Calculations on P1 Tc1 in Pnma with r2SCAN yield a density of 7.91 g/cm³, a cohesive energy of 5.46 eV/atom and a states at Fermi level of 0.69 per eV per atom.
Calculations on NiAs-type LaI with r2SCAN yield a magnetic moment of 0.0 μB per atom.
Calculations on K3 O4 V1 in I-42m with r2SCAN yield a formation energy of -2.3 eV per atom.
With r2SCAN, we obtain for K1 Sb1 Zn1 in P-6m2 a formation energy of -0.5 eV per atom.
Calculations on H7 Ti2 V1 in P-3m1 with PBEsol yield a volume of 6 Å³ per atom.
Calculations on Co1 Ni3 O4 in Pm-3m with r2SCAN yield a bulk modulus of 212 GPa.
With r2SCAN+rVV10, we obtain for Cl2 Hg1 O4 Si2 in P2_1/m a formation energy of -2.3 eV per atom.
Calculations on Ag1 Na1 P2 S6 in C2 with HSE06 yield a calculated least direct gap of 3.39 eV, a density of 2.47 g/cm³ and an energy above competing phases of 25 meV/atom.
Calculations on Bi2Ge2Se5 in P-3m1 with r2SCAN+D4 yield a magnetic moment of 0.0 μB per atom.
Calculations on Cs2KYBr6 in P42/m with r2SCAN+rVV10 yield an energy above competing phases of 4 meV/atom.
With HSE06, we obtain for Cl2 Pd1 in Immm a calculated least direct gap of 2.53 eV.
Calculations on NiCr2SiO6 in P-1 with r2SCAN+U yield a density of 4.78 g/cm³ and an energy above competing phases of 124 meV/atom.
As measured, Cs2 Te1 (Pnma) has a formation enthalpy of -363 kJ/mol (at 298.15 K, by solution calorimetry). Calculations on Cs2 Te1 in Cmcm with r2SCAN yield a formation energy of -1.1 eV per atom.
Calculations on Cu5 Fe1 S12 in P2/m (spin polarization neglected) with PBE yield a density of 4.31 g/cm³, a cohesive energy of 3.44 eV/atom and a states at Fermi level of 0.48 per eV per atom.
Calculations on Ruddlesden–Popper Sr2FeO3F with r2SCAN yield a magnetic moment of 0.0 μB per atom.
With r2SCAN+rVV10, we obtain for Ca2P2S6 in P21/c a volume of 22 Å³ per atom.
With r2SCAN+rVV10, we obtain for Mn2 N2 Zr1 in C2/m a density of 6.27 g/cm³, an energy above competing phases of 82 meV/atom, a cohesive energy of 5.55 eV/atom and a states at Fermi level of 0.26 per eV per atom.
Calculations on β″-MgAl3 with r2SCAN yield a calculated band gap of 0.0 eV.
Calculations on Fe9 La1 Si4 in I4/mcm with r2SCAN (remark: the magnetic order is undecided) yield a largest atomic moment of 2.57 μB, a magnetisation of 1.33 T and a size of the spin polarisation at Fermi level of 5 %.
With r2SCAN, we obtain for Ni5ZnGaGe in Pmm2 a magnetic moment of 0.0 μB per atom.
In experiments on As1 Na1 Sn1 (P63mc), the smallest direct gap is 0.76 eV (powder, diffuse reflectance). Calculations on As1 Na1 Sn1 in P6_3mc with r2SCAN+rVV10 yield a calculated least direct gap of 0.88 eV.
Calculations on Br4 Hg1 K2 in Fd-3m with r2SCAN yield a magnetic moment of 0.0 μB per atom.
Calculations on CuNi4O5 in I4/m with r2SCAN+U yield a volume of 9 Å³ per atom.
With r2SCAN+D3, we obtain for Lu2Si3O9 in P-62m a magnetic moment of 0.0 μB per atom.